First-principles data

GaZnAgS3 in No. 8 was studied in r²SCAN+rVV10, where its largest longitudinal-mode acousto-optic figure of merit equals 5.76 10⁻¹⁵ s³/kg, its largest Brillouin scattering figure of merit n⁷p²/ρv equals 257 10⁻⁹ m² s/kg, its pressure derivative of the average refractive index (dn/dP) equals 0.83 10⁻³ per GPa and its stress-optical constant C_max equals 32.2 per TPa. ilmenite NaSbO3 was studied in hybrid DFT (HSE06), where its calculated energy gap equals 4.69 eV. Experimentally, NaSbO3 (R-3) has a band gap of 3.6 eV (ilmenite). Within DFT-PBEsol, TlSr3Li in No. 63 (wavelength: 555, thickness: 200) is found to have a b* (yellowness/blueness) of 0.0, a CIE 1976 a,b chroma of 2, an integrated solar absorptance A_sol of an optically flat surface of 41 %, a luminous transmittance in daylight (200 nm film) of 0.00 %, an energy width of the hyperbolic regime of 0.00 eV and a variation of reflectance R with polarisation at 555 nm of 5 points. Y2CH in No. 166 was studied in DFT-PBEsol, where its calculated density equals 5.06 g/cc, its decomposition energy ΔEd (compound minus competing phases) equals 0 meV per atom and its N(EF) equals 0.65 per eV per atom. Within r²SCAN+U, NiNb2O6 in C2/c (remark: the magnetic order is undecided) is found to have a magnetic moment of 0.22 μ_B/atom. The (103) surface of Ca4Cd3Pb in I4/mmm was studied in DFT (r2SCAN), where its γ_surf equals 0.75 J m-2. Within hybrid DFT (HSE06), TaSbO4 in No. 52 is found to have a calculated energy gap of 4.15 eV. In experiments on TaSbO4 (Pna21), the band gap is 3.7 eV (powder, diffuse reflectance). AlFe3 in No. 139 was studied in DFT (r2SCAN), where its cell volume per atom equals 12.1 Å³ per atom.